Computed values

We ran DFT (PBEsol) on TiRu7 (Fm-3m) and found that its density of states N(E) averaged over approximately EF ± 0.2 eV is 1.067 states/eV per atom. When wolframite-type TaGaO4 (+2% biaxial strain parallel to (010)) is calculated with HSE06 hybrid DFT, the computed lowest direct band-gap energy E_dir is 5.236 eV, the total energy per atom referenced to zero strain is 10.07 meV/atom and the direction-averaged in-plane stress σip (positive for tension) is 7.509 GPa. When NbTl2O3F (#107) (-0.5% [100] uniaxial strain) is calculated with r2SCAN meta-GGA (remark: doubtful), the mh* (harmonic average over directions) is 1.676 m_e. When Ti2W3Ni intermetallic (#5) (P = 8 GPa) is calculated with HSE06 hybrid DFT, the computed E_gap is 0.00 eV. When SnSTe (#53) is calculated with HSE06 hybrid DFT (remark: doubtful: it includes the strain energy of another functional's geometry), the total energy with respect to the Aem2-ordered phase is -53.87 meV/atom. When Ni3Si (nickel silicide) (#221) is calculated with SG4, the mean atomic volume is 10.4 Å³/atom. Measurements on unstrained InSb (F-43m) find a volume of 34.12 Å³/atom (diffraction). We ran MS-PBEl on wurtzite InSb (-1.2% [0001] uniaxial strain) and found that its mean atomic volume is 35.3 Å³/atom. We ran DFT (PBEsol) on KRhF6 (potassium rhodium fluoride) (#148) and found that its mean atomic volume is 14.5 Å³/atom. When CoPtCuAl3 (Pmm2) is calculated with PET-OMat-S (machine-learned potential) (remark: without LO-TO splitting), the highest Γ-point phonon frequency is 368 cm^-1. We ran rVV10 on IrGeTe4 (#10) (remark: without LO-TO splitting) and found that its highest Γ-point phonon frequency is 167 cm^-1. When InScCS (#10) is calculated with PET-MAD-S 1.6 (machine-learned potential), the bulk modulus K is 118 GPa. When Pt3Ni3Ge4 (platinum nickel germanide) (#8) (P = 10 GPa) is calculated with AM05, the density of states N(E) averaged over approximately EF ± 0.2 eV is 0.402 states/eV per atom. We ran r2SCAN meta-GGA on RuPt2AgAl4 intermetallic (#166) and found that its formation energy from the elements is -0.78 eV per atom. When WNi7 intermetallic (#187) is calculated with DFT-LDA (remark: doubtful: it includes the strain energy of another functional's geometry), the formation energy from the elements is -0.05 eV per atom. When Ti2Ag intermetallic (#139) (-2.25% [001] uniaxial strain, lateral dimensions fixed) is calculated with DFT-LDA, the density of states N(E) averaged over approximately EF ± 0.2 eV is 0.672 states/eV per atom and the mean carrier speed at the Fermi energy is 3.339 10⁵ m/s. We ran DFT-LDA on L10 CuAu (#123) (-4.5% biaxial strain parallel to (100)) and found that its computed E_gap is 0.00 eV.